At the SOGGA level, tetragonal La2RuGa10 [I4/mmm] shows a V/N of 19 Å³ per atom.
According to HSE06 hybrid DFT, tetragonal Nb5Pd2 [I4/mmm] has a heat of formation of -0.3 eV atom⁻¹.
According to r2SCAN meta-GGA, cubic NbRu7 [Fm-3m] has a V/N of 14 Å³ per atom.
In the lab, Ta2O5 (Amm2) shows a band gap of 4.0 eV (powder, diffuse reflectance). At the GW (G0W0@r2SCAN) level, B-Ta2O5 [C2/c] shows a calculated direct band gap of 4.926 eV.
At the PET-OMAD-S (machine-learned potential) level, monoclinic Ga4B4As6BiSb [Pm] shows a heat of formation of 0.1 eV atom⁻¹.
According to mBEEF, rhombohedral CdSnCl6 [R-3] has a V/N of 26 Å³ per atom.
According to SevenNet-l3i5+D3(BJ) (machine-learned potential), tetragonal Na2Bi2O2SSe [P4mm] has a min. optical phonon freq. at Γ (imag. as negative) of 35.97 cm⁻¹.
At the SOGGA11 level, orthorhombic PbH3BrClF [Pnma] (pressure: 4 GPa) shows an effective mass of electrons of 1.67 mₑ.
At the DFT (PBEsol) level, cubic Ba2IrZnO6 [Fm-3m] shows a heat of formation of -1.9 eV atom⁻¹.
According to vdW-DF3-opt1, cubic RhCoZnAl [F-43m] has a DOS near EF (about ±0.2 eV) of 0.447 states/eV per atom, a mean Fermi speed of 4.851 10⁵ m/s, an arithmetic mean of the Voigt and Reuss shear moduli of 92.44 GPa, a Young's modulus (Voigt–Reuss–Hill average) of 239.6 GPa, a second-order elastic constant C11 of 283.4 GPa and a second-order elastic constant C12 of 151.4 GPa.
At the MACE-MPA-0 (machine-learned potential) level, normal spinel magnesium aluminate (uniaxial strain ∥ [111]: +0.75%) shows a strain energy per atom of 0.571 meV atom⁻¹ and a uniaxial stress σ (positive in tension) of 2.508 GPa.
According to MACE-MPA-0 (machine-learned potential), orthorhombic Fe2Mn5 [Immm] (remark: without LO-TO splitting) has a highest-frequency Γ mode without LO–TO splitting of 211 cm⁻¹.
At the SCC-DFTB+LJ (tight binding) level, triclinic C22H18O2 [P-1] shows a calculated direct band gap of 2.500 eV.
According to DFT (PBEsol), tetragonal Mo3Al4 [I4/mmm] (constrained to the Fe3Al4 lattice) has a second-order elastic constant C33 of 480.3 GPa, a second-order elastic constant C44 of 194.3 GPa and a Poisson's ratio (Voigt–Reuss–Hill average) of 0.348.
According to LAK, post-perovskite MgGeO3 [Cmcm] (-0.5% biaxial strain in the (001) plane) has an effective mass of electrons of 0.31 mₑ.
At the DFT (PBEsol) level, Rb2Ga2As2O [C2/m] shows a heat of formation of -0.9 eV atom⁻¹.
At the DFT (PBEsol) level, tetragonal BaSrCaFeO6 [P42/mmc] shows a total magnetic moment per atom of 0.4 Bohr magnetons per atom.
According to mBEEF, orthorhombic NbMo [Cmmm] has a calculated electronic band gap of 0.0 eV.
According to DFT (PBEsol), trigonal InAlWO6 [P-31c] (+2.4% (11-20) biaxial strain) (remark: doubtful) has a harmonic mean of the directional hole effective masses of 2.007 mₑ.
At the DFT (PBEsol) level, trigonal YZrSbO6 [P312] shows an arithmetic mean of the Voigt and Reuss shear moduli of 68.75 GPa, a Young's modulus (Voigt–Reuss–Hill average) of 178.9 GPa, a second-order elastic constant C11 of 282.5 GPa, a second-order elastic constant C12 of 136.8 GPa and a second-order elastic constant C13 of 104.5 GPa.
According to r2SCAN meta-GGA, rhombohedral MoWIr6Ge8 [R3] (pressure: 4 GPa) has a unit-cell parameter a of 6.961 Å, a c of 17.22 Å, a ρ of 13.88 g/cm3, a ⟨dNN⟩ of 2.440 Å, a shortest Ir–neighbor distance in the first coordination shell of 2.425 Å and a largest Ir–ligand distance in the first coordination shell of 2.497 Å.
According to PET-OMAD-S (machine-learned potential), cubic Li2CdSi [F-43m] has a min. optical phonon freq. at Γ (imag. as negative) of 196.8 cm⁻¹.
At the r2SCAN meta-GGA level, TiMnFe4 [F-43m] (+3.38% shear strain between [001] and [110]) (remark: doubtful) shows a total magnetic moment per atom of 1.9 Bohr magnetons per atom.
At the rVV10 level, Ta2SnTe6 [C2/m] shows a heat of formation of -0.2 eV atom⁻¹.
According to r2SCAN meta-GGA, trigonal MgHfN2 [P3m1] (-1.5% (11-20) biaxial strain) has a strain energy per atom of 6.941 meV atom⁻¹ and a half-trace of the in-plane stress tensor (compression negative) of -6.116 GPa.
According to MGGAC, CsCrTe2 [R3m] (at 1 GPa) has a maximum spin magnetic moment on a single atom of 3.281 Bohr magnetons.
At the SevenNet-l3i5 (machine-learned potential) level, ScNbNi4Al2 [P-6m2] shows an arithmetic mean of the Voigt and Reuss shear moduli of 49.45 GPa, a Young's modulus (Voigt–Reuss–Hill average) of 134.0 GPa, a second-order elastic constant C11 of 223.0 GPa, a second-order elastic constant C12 of 134.1 GPa, a second-order elastic constant C13 of 106.6 GPa and a second-order elastic constant C33 of 246.7 GPa.
According to BEEF-vdW, triclinic C10H8Br2F2Sb2Ni [P-1] (constrained to the C10H8Br2F2Sb2Pt lattice) has a total magnetic moment per atom of 0.1 Bohr magnetons per atom.
At the DFT (PBEsol) level, Pr2S2Te [I4/mmm] shows a V/N of 27 Å³ per atom.
At the HSE06 hybrid DFT level, Hg2Zn5S7 [I-4m2] shows a calculated direct band gap of 1.737 eV and a harmonic mean of the directional hole effective masses of 0.504 mₑ.
At the HSE06+D3 level, rhombohedral ScHI2 [R3m] shows a calculated electronic band gap of 2.9 eV.
According to HSE06 hybrid DFT, Co5Ge [P-3m1] (at 10 GPa) has a calculated electronic band gap of 0.0 eV.